Computed values

formula; space group; case; experiment; theory; theoretical smallest direct gap [eV]
Mg3P2; Pn-3m; +1.5% biaxial strain in the (111) plane; unstrained Mg3P2 (Ia-3): band gap 1.6 eV (approximate value); r2SCAN meta-GGA; 1.376
Al2GaN3; P3m1, no. 156; P3m1 site ordering, fraction of unlike pairs = 17%; Al2GaN3 (alloy, P63mc): band gap 4.87 eV (film, optical transmittance and reflectance); r2SCAN meta-GGA; 3.595